Computed values

[LDA] TaWS2Se2 (P3m1): electronic density of states near the Fermi level (within about 0.2 eV) = 0.434 states/eV per atom
[r2SCAN] ordered CdSe0.5Te0.5 (R-3m): electronic density of states near the Fermi level (within about 0.2 eV) = 0.244 states/eV per atom, Fermi velocity averaged over the Fermi surface = 4.031 10⁵ m/s
[SCAN] TaS4 (P4/mcc): electronic density of states near the Fermi level (within about 0.2 eV) = 0.201 states/eV per atom
[PBE] Ga2AlInAsBi3 (Cm), -1% uniaxial strain parallel to [010] (remark: doubtful): electronic density of states near the Fermi level (within about 0.2 eV) = 0.073 states/eV per atom
[r2SCAN] La3Mn3Al2C2 (P-4m2), at a pressure of 8 GPa: electronic density of states near the Fermi level (within about 0.2 eV) = 0.493 states/eV per atom, spin polarization near the Fermi level = -4.79 %, max. atomic spin moment m_s = 3.644 μB
[r2SCAN] Hf2ZrTaSi4 (Pmm2): electronic density of states near the Fermi level (within about 0.2 eV) = 0.403 states/eV per atom
[PBE] CoTi (Pm-3m), lattice fixed to that of CoFe: electronic density of states near the Fermi level (within about 0.2 eV) = 1.139 states/eV per atom, max. atomic spin moment m_s = 0.431 μB
[PBE] MoPt5 (Cm), +1% biaxial strain in the (001) plane: electronic density of states near the Fermi level (within about 0.2 eV) = 0.951 states/eV per atom
[LDA] Sc2PBr (Fmmm), at 3 GPa: electronic density of states near the Fermi level (within about 0.2 eV) = 0.636 states/eV per atom
[PBE] orthorhombic SrCuO2, (001) plane strained biaxially by -1.5%: electronic density of states near the Fermi level (within about 0.2 eV) = 0.174 states/eV per atom, strain-induced change in total energy = 4.229 meV per atom
[PBEsol] TiAu (Pm-3m), lattice fixed to that of TiPt: electronic density of states near the Fermi level (within about 0.2 eV) = 1.507 states/eV per atom, Fermi velocity averaged over the Fermi surface = 3.006 10⁵ m/s, spin polarization near the Fermi level = 12.12 %, max. atomic spin moment m_s = 0.226 μB; vs observed: TiAu (Pmma): ordered moment = 0.15 μB (for Ti, at 2 K, by neutron diffraction, on a polycrystal)
[LDA] SiC (Cm): electronic density of states near the Fermi level (within about 0.2 eV) = 0.161 states/eV per atom